DFT results

A (118)-oriented surface of MnFe2IrB2 (I41md) was studied in r2SCAN, where its surface energy σ equals 2.6 J m⁻².
When GeSe3 (amorphous) is measured, the density is 4.355 g/cm³ (293 K). Within r2SCAN+rVV10, GeSe3 (P-1) is found to have a crystal density of 4.36 g/cc, a signed distance to the hull of all other phases (positive above) of 76 meV atom⁻¹ and an atomisation energy per atom of 3.19 eV/atom.
Within r2SCAN, ZnIn2SiN4 (P21/c) is found to have a calculated energy gap of 1.3 eV.
Within r2SCAN, ZnGeC (P-3) is found to have a cell volume per atom of 17 Å³ per atom.
LuSc3O6 (R3) was studied in r2SCAN, where its crystal density equals 5.56 g/cc, its signed distance to the hull of all other phases (positive above) equals 43 meV atom⁻¹ and its atomisation energy per atom equals 7.16 eV/atom.
Ba2Sr2BeO5 (P21/m) was studied in r2SCAN, where its crystal density equals 5.15 g/cc, its signed distance to the hull of all other phases (positive above) equals 90 meV atom⁻¹ and its atomisation energy per atom equals 5.39 eV/atom.
Within r2SCAN, Ni9Sn (P4/mmm) (remark: the magnetic order is undecided) is found to have a net magnetization of 0.5 μB per atom.
Within HSE06, NaMn3AlO8 (R-3m) is found to have a maximum local moment m_max of 2.70 μB, a μ0M of 0.00 T and a lowest energy among non-FM spin configurations, referenced to FM of -1 meV per magnetic atom.
Ba2O(O2) (C2/m) was studied in r2SCAN, where its ΔEf equals -2.4 eV/atom.
Within r2SCAN+rVV10, Sn2IrO6 (R-3m) is found to have a calculated energy gap of 0.0 eV.
Zr2ZnN (Cmcm) was studied in r2SCAN, where its ΔEf equals -1.1 eV/atom.
V5Mn2Zn3 (Pmma) was studied in r2SCAN, where its crystal density equals 6.88 g/cc, its signed distance to the hull of all other phases (positive above) equals 26 meV atom⁻¹, its atomisation energy per atom equals 3.54 eV/atom and its density of states at the Fermi energy equals 0.52 per eV per atom.
Within r2SCAN, Fe2MnSi (Fm-3m) is found to have an E(lowest collinear) − E(spin spiral) of 0.0 meV per magnetic atom, a spin-spiral twist rate q of 0 ° per nm, a deviation from collinearity of the nearest mutually rotated spins in the spin spiral of 0.00 ° and a relative reduction in the energy cost of a spin twist due to competing magnetic couplings of 20 %.
Within r2SCAN+U, CuMn2InO4 (P-3m1) is found to have a ΔEf of -1.7 eV/atom.
Cs2Ba3Bi4 (P21/c) was studied in r2SCAN+rVV10, where its crystal density equals 6.21 g/cc, its signed distance to the hull of all other phases (positive above) equals 24 meV atom⁻¹ and its atomisation energy per atom equals 2.95 eV/atom.
A (310)-oriented surface of A15 Nb3Te was studied in r2SCAN, where its surface energy σ equals 1.9 J m⁻².
Sr2LaScO5 (Ccce) (no spin) was studied in r2SCAN, where its ΔEf equals -3.3 eV/atom.
W2RhZn (P4mm) was studied in r2SCAN, where its net magnetization equals 0.0 μB per atom.
Within r2SCAN, NaCoTaS3 (P3m1) is found to have a bulk modulus B of 81 GPa.
TiCrSn4 (F222) was studied in r2SCAN, where its bulk modulus B equals 66 GPa.
Within diffusion Monte Carlo on cohesion (with LDA's fixed nodes, against r2SCAN+rVV10), As4S5 (P21/m) is found to have a DMC correction to E_coh of -0.21 eV/atom.
Within the RPA on formation and cohesion (on r2SCAN's orbitals), Cu2IBr (P3m1) is found to have a cohesive energy in the random-phase approximation of 2.56 eV/atom and a formation energy from exact exchange plus RPA correlation (EXX+RPA) of -0.35 eV/atom.
Within r2SCAN, La3V4O12 (P42/mmc) is found to have a cell volume per atom of 12 Å³ per atom.
Experiment gives Mn2P (P-62m) a band gap of 0 eV (a metal, no gap). Within r2SCAN+DMFT at 600 K with a fixed double counting, paramagnetic, hexagonal Mn2P (double counting: fixed, kelvin: 600) is found to have an Eg (DMFT, paramagnetic) of 0.0 eV and a largest DMFT instantaneous on-site magnetic moment (z component) of 3.09 μB.